First-principles data

r²SCAN+rVV10 predicts that VTe2 [P-6m2] has an atomic volume of 26.0 Å^3/atom. Measurements on VTe2 (C2/m) find a volume of 24.47 Å³/atom (diffraction).
r2SCAN meta-GGA predicts that PaSc3Pd12 [P4/mmm, tetragonal] has an atomic volume of 16.1 Å^3/atom.
r2SCAN meta-GGA predicts that Sr4Bi2O [I4mm, tetragonal] has an atomic volume of 31.8 Å^3/atom.
HSE06 hybrid DFT gives Al4AsP3 [P-43m, cubic] an atomic volume of 21.1 Å^3/atom.
r²SCAN+rVV10 gives HgMoO4 (mercuric molybdate) [C2/c, monoclinic] an atomic volume of 13.4 Å^3/atom. Experimentally, it has a volume of 13.58 Å³/atom (diffraction).
r²SCAN+U gives Fe5O7 [Cm, monoclinic] an atomic volume of 9.8 Å^3/atom.
r2SCAN meta-GGA gives VCoGe [Pnma, orthorhombic] an atomic volume of 13.0 Å^3/atom.
r2SCAN meta-GGA predicts that Ba3Zn2P4 [C2/m, monoclinic] has an atomic volume of 25.9 Å^3/atom.
r2SCAN meta-GGA predicts that Zr3Tc2In [P4/mmm, tetragonal] has an atomic volume of 19.2 Å^3/atom.
r2SCAN meta-GGA gives Gd2RhAl6Si4 [R-3m, rhombohedral] an atomic volume of 19.4 Å^3/atom.
r²SCAN+rVV10 predicts that Ca3NF3 [Pm-3m, cubic] has an atomic volume of 15.4 Å^3/atom.
r2SCAN meta-GGA gives CaB4 [Pnma] an atomic volume of 9.8 Å^3/atom.
DFT (PBEsol) gives MnFe3Al4 [P4/mmm, tetragonal] an atomic volume of 11.8 Å^3/atom.
HSE06 hybrid DFT gives Li7TaO6 [R3, rhombohedral] an atomic volume of 9.1 Å^3/atom.
r2SCAN meta-GGA gives CaPb3 [Pm-3m] an atomic volume of 29.7 Å^3/atom. In the lab, CaPb3 (Pm-3m) shows a volume of 29.25 Å³/atom (diffraction).
r2SCAN meta-GGA gives FeCrTeO6 [P4_2nm, tetragonal] an atomic volume of 10.6 Å^3/atom.